formula & symmetry & method & calculated smallest valence-to-conduction band separation at the same k-point [eV] & experimental value \\
\hline
RaMn2N2 & #139 & r²SCAN & 0.68 & - \\
In3GaP4 & #121 & r²SCAN & 1.25 & In0.75Ga0.25P (P63mc): band gap = 1.6 eV (nanostructure, 10 K, photoluminescence assigned to band-to-band emission) \\
KSrSb & P4/nmm & HSE06 & 1.85 & - \\
La2VMoO6 & #14 & r²SCAN+U+rVV10 & 1.43 & - \\